DFT results

Calculations on Y3Pd in Pnma with r2SCAN meta-GGA yield a shear modulus μ of 19 GPa and an E of 51 GPa. Calculations on Al2Ba2NaH11 in I4/mmm with r2SCAN meta-GGA yield a shear modulus μ of 12 GPa and an E of 31 GPa. With r2SCAN meta-GGA, we obtain for Rh3Zr2Hf in P-3m1 a shear modulus μ of 17 GPa and an E of 48 GPa. Calculations on NaPt3O6 in Cmmm with r2SCAN meta-GGA yield a shear modulus μ of 72 GPa and an E of 191 GPa. With r2SCAN+U, we obtain for NiGeO2 in P21/c a shear modulus μ of 22 GPa and an E of 53 GPa. Calculations on Cr2VC2 in Cmcm with DFT (PBEsol) yield a shear modulus μ of 119 GPa and an E of 318 GPa. Calculations on NiMoSi in Pnma with r2SCAN meta-GGA yield a shear modulus μ of 102 GPa and an E of 268 GPa. With r2SCAN meta-GGA, we obtain for A15 Mo3Sn in Pm-3n a shear modulus μ of 112 GPa and an E of 288 GPa. With r2SCAN meta-GGA, we obtain for Th3CoSi2 in Pnma a shear modulus μ of 41 GPa and an E of 105 GPa. With r2SCAN+D4, we obtain for C2F6 in C2/m a shear modulus μ of 4 GPa and an E of 10 GPa. With r2SCAN meta-GGA, we obtain for ordered Sn0.5Si0.5O2 in I-4 a shear modulus μ of 13 GPa and an E of 33 GPa. Calculations on CeLi2As2 in P-3m1 with r2SCAN meta-GGA yield a shear modulus μ of 33 GPa and an E of 81 GPa. Calculations on Ge3P4 in P-43m with r2SCAN meta-GGA yield a shear modulus μ of 48 GPa and an E of 116 GPa. With r2SCAN meta-GGA, we obtain for Hf5Ge3B in P63/mcm a shear modulus μ of 103 GPa and an E of 250 GPa. Measurements on Cu2O (Pn-3m) find a shear modulus of 10.3 GPa (Cu2O type, 293 K, Hill average from single-crystal elastic constants, ultrasonic pulse) and a Young's modulus of 30.12 GPa. Calculations on cuprite (Cu2O) with r2SCAN meta-GGA yield a shear modulus μ of 8 GPa and an E of 22 GPa. With r2SCAN meta-GGA, we obtain for Sc2TeSe2 in Fddd a shear modulus μ of 31 GPa and an E of 77 GPa. Calculations on NiMn3P2 in Pmc21 with r2SCAN meta-GGA yield a shear modulus μ of 68 GPa and an E of 167 GPa. With r2SCAN meta-GGA, we obtain for AlMg3 in Pm-3m a shear modulus μ of 29 GPa and an E of 73 GPa. Calculations on V6FeNi in Pm-3 with r2SCAN meta-GGA yield a shear modulus μ of 108 GPa and an E of 274 GPa. Measurements on FeO (wüstite, Fm-3m) find a shear modulus of 47 GPa (298 K, polycrystalline average). With r2SCAN+U, we obtain for FeO in C2/c a shear modulus μ of 62 GPa and an E of 165 GPa. Calculations on SrMgO2 in Pnma with r2SCAN meta-GGA yield a shear modulus μ of 47 GPa and an E of 113 GPa. With r2SCAN+rVV10, we obtain for Ba3S4I2 in C2/m a shear modulus μ of 8 GPa and an E of 20 GPa. Calculations on Ni2TlS2 in I4/mmm with r2SCAN meta-GGA yield a shear modulus μ of 19 GPa and an E of 52 GPa. With r2SCAN+rVV10, we obtain for Al3AsSe3 in Cm a shear modulus μ of 28 GPa and an E of 71 GPa.